Calculated properties

DFT (PBEsol) gives AlB2N3 [Cmc21] (+3% biaxial strain in the (001) plane, other dimensions held) a calculated smallest direct gap of 3.939 eV.
r2SCAN meta-GGA gives Rb2Sb2STe3 [P1] a volume of 41.3 Å³/atom.
HSE06 hybrid DFT predicts that SnZnSc2O6 [R3] has a calculated smallest direct gap of 4.870 eV.
HSE06 hybrid DFT gives WCo2Cu [I4/mmm] a mean Fermi velocity of 5.599 10⁵ m/s.
r2SCAN meta-GGA predicts that BeMgGe2P4 [I-4] (on the lattice of MgBeSn2P4) has a mean distance to the nearest neighbour of 2.389 Å and a mean distance from the Ge site to its 4 nearest neighbours of 2.426 Å.
rev-vdW-DF2 predicts that GaAuS2 [I-42d] has a formation energy of -0.43 eV/atom.
HSE03 predicts that Nb3B4 [Immm] has a density of states within about 0.2 eV of the Fermi level of 0.262 states/eV per atom.
r2SCAN0 gives CaC2N2Se2 [C2/c] (+3.6% uniaxial strain along [010]) a calculated band gap of 5.04 eV.
SevenNet-l3i5 (machine-learned potential) predicts that WNi3 [P63/mmc] has a formation energy of -0.11 eV/atom.
r2SCAN meta-GGA gives AlGa3As2Sb2 [P3m1] (remark: without LO-TO splitting) a highest zone-center phonon frequency of 354 cm-1.
HSE06 hybrid DFT predicts that CsTlPdS2 [Cm] has a volume of 28.4 Å³/atom.
HISS gives Mg4LaAl3 [P4/mmm] a density of states within about 0.2 eV of the Fermi level of 0.322 states/eV per atom.
DFT (PBEsol) gives Al4Co5MnFe2 [I4/mmm] a formation energy of -0.32 eV/atom.
DFT (PBEsol) predicts that WRu2Ir [Cmcm] has an elastic Debye temperature of 486.7 K.
r2SCAN meta-GGA gives GaIn2Cu3O6 [C2/m] a formation energy of -1.37 eV/atom.
GFN1-xTB (tight binding) gives cubic indium nitride (-1.2% biaxial strain in the (001) plane) an energy relative to the unstrained cell of 1.663 meV/atom and a mean in-plane stress, positive in tension of -1.282 GPa.
MS-B86bl gives BiCu2LaO2Te2 [P4mm] a volume of 20.0 Å³/atom.
BEEF-vdW gives Al2In3AsSb4 [R3m] (-1.5% biaxial strain in the (0001) plane) a lowest optical phonon at the zone centre (negative if imaginary) of 25.23 cm⁻¹.
HSE06+D3 predicts that 3R-molybdenum disulfide (-2% uniaxial strain along [1-100]) (remark: without LO-TO splitting) has a highest zone-center phonon frequency of 498 cm-1. Experimentally, unstrained MoS2 (P63/mmc) has a highest zone-centre phonon of 470 cm⁻¹ (300 K, infrared reflectivity).
DFT (PBEsol) gives aluminum (Al) [R-3m] (remark: without LO-TO splitting) a highest zone-center phonon frequency of 421 cm-1.
DFT (PBEsol) gives SnMg2GeN4 [I-4] a lowest optical phonon at the zone centre (negative if imaginary) of 196.3 cm⁻¹, a mean electronic relative permittivity of 5.715, a long-wavelength refractive index (mean over directions) of 2.391 and a birefringence (extraordinary less ordinary index) of 0.096.
vdW-DF3-opt1 predicts that GePb2Te3 [P-3m1] has a volume of 31.2 Å³/atom.
HSE12 gives TiWO4 [Imm2] a volume of 15.5 Å³/atom.
DFT-LDA gives InAg2Y [I4/mmm] a volume of 19.5 Å³/atom. Experiment gives InAg2Y (Fm-3m) a volume of 20.66 Å³/atom (diffraction).
SevenNet-0 (machine-learned potential) gives RuSrP [P4/nmm] (-2.4% biaxial strain in the (001) plane) a volume of 24.8 Å³/atom.
LAK predicts that Tl2CsRbBrCl3 [Pm] has a mean electron effective mass of 0.49 m_e.
r2SCAN meta-GGA gives In2BP3 [Imm2] a volume of 20.2 Å³/atom.
DFT (PBEsol) predicts that InCuPdHf [F-43m] has a bulk modulus of 151 GPa.
r2SCAN meta-GGA predicts that Hf2OSe [R3m] has a density of states within about 0.2 eV of the Fermi level of 0.330 states/eV per atom, a mean Fermi velocity of 5.132 10⁵ m/s, a Drude plasma energy (mean over directions) of 4.558 eV, a Drude plasma energy (in the basal plane) of 4.890 eV, a Drude plasma energy (along c) of 3.807 eV and a resistivity times mean free path, ρλ (mean over directions) of 15.59 10⁻¹⁶ Ω m².
HSE06 hybrid DFT predicts that Cd6TeS4Se [Cm] has a volume of 27.5 Å³/atom.
HSE06 hybrid DFT predicts that Zn6Ti3Si2Ge [C2/m] has a density of states within about 0.4 eV of the Fermi level of 0.253 states/eV per atom, a highest zone-centre vibration of the computed cell of 336.9 cm⁻¹ and an energy of mixing from TiZn2Si and TiZn2Ge in the P4/mmm structure of 1.199 meV/atom.
DFT (PBEsol) gives YAuTe2 [R-3m] a hole mass (harmonic mean over directions) of 0.289 m_e, a shear modulus (Hill average) of 6.03 GPa, a Young's modulus (Hill average) of 17.20 GPa and a Poisson's ratio (Hill average) of 0.425.